First-principles data

With PBE0-1/3, we obtain for Cu₂S₄SnZn (C2, #5) a calculated band gap of 2.64 eV.
Calculations on AuSe (I4/m) with DFT-LDA yield a calculated band gap of 0.00 eV. Experiment gives AuSe (α, C2/m) a band gap of 0.6 eV (bulk).
Calculations on In₃Rh₄Ti (I4/mmm, #139) with r2SCAN meta-GGA yield a calculated band gap of 0.00 eV.
With SCAN+rVV10, we obtain for N₂Ti (Pnnm, #58) a calculated band gap of 0.00 eV.
Calculations on O₂Sn (P4₂/mnm, #136) (cell parameters taken from TiO₂) with B3LYP yield a calculated band gap of 4.99 eV. In experiments on unstrained O2Sn (rutile, P42/mnm), the band gap is 3.59 eV.
Calculations on SeSn₂Te₃Zn₂ (P3m1, #156) with DFT (PBEsol) yield a calculated band gap of 0.21 eV.
Calculations on AlLiSe₂ (I4̄2d, #122) with DD-RSH-CAM yield a calculated band gap of 4.57 eV. In experiments on AlLiSe2 (Pna21), the band gap is 3.6 eV (powder, optical band gap).
With HSE06+D3(BJ), we obtain for C₁₁H₆ClO₃P (P1̄, #2) (at a pressure of 4.5 GPa) a calculated band gap of 2.96 eV.